Computed values

vdW-DF2 run on Ag finished: single-crystal elastic constant C33 = 73.3 GPa, single-crystal elastic constant C44 = 22.7 GPa, single-crystal elastic constant C66 = 22.7 GPa [experiment: C44 46.12 GPa (single crystal, 293 K, adiabatic)]
DFT-PBEsol run on β-GaS finished: ΔHf = -0.66 eV atom⁻¹ [experiment: formation enthalpy -46.4 kcal/mol, or -1.01 eV/atom (298 K, combustion calorimetry)]
r2SCAN+D3 run on Ni1 Sc1 (Pm-3m) finished: ΔHf = -0.48 eV atom⁻¹ [experiment: formation enthalpy -89.4 kJ/mol (powder, direct synthesis calorimetry)]
revPBE run on Cr2 Ni1 O4 (Fd-3m) finished: a-axis length = 8.399 Å [experiment: a = 8.318 Å (cubic, X-ray diffraction)]
DFT (r2SCAN) run on chalcopyrite AgGaSe2 (I-42d) finished: ΔHf = -0.54 eV atom⁻¹ [experiment: formation enthalpy -239.4 kJ/mol, or -0.6203 eV/atom (298 K, EMF)]
DFT-PBEsol run on Pt5 Se4 (P21/c) finished: volume = 18.4 Å³/atom [experiment: volume 18.35 Å³/atom (diffraction)]
revPBE run on L21 Co2MnGe finished: net magnetization = 1.25 Bohr magnetons per atom [experiment: saturation moment per atom 1.28 μB]
DFT-PBE run on Ge2 Mn1 Na2 Se6 (I4/mcm) finished: computed band-gap energy = 1.05 eV [experiment: optical gap 1.93 eV (an indirect gap, at an unstated temperature, by UV-vis-NIR spectroscopy)]
BLYP run on CsCl-type ScPt finished: a-axis length = 3.349 Å [experiment: a = 3.268 Å]
hybrid DFT (HSE06) run on B19 TiPd (Pmma) finished: ΔHf = -0.59 eV atom⁻¹
r2SCAN0 run on TiBr4 (Pa-3) finished: a-axis length = 11.495 Å [experiment: a = 11.258 Å (cubic, X-ray diffraction)]
optB86b-vdW run on awaruite (FeNi3) finished: shear modulus (isotropic average) = 102 GPa, effective isotropic Young modulus Y = 263 GPa, Poisson's ratio (polycrystalline average) = 0.292, single-crystal elastic constant C11 = 297 GPa, single-crystal elastic constant C12 = 167 GPa, single-crystal elastic constant C13 = 167 GPa [experiment: C11 246 GPa (298 K), C12 148 GPa (298 K)]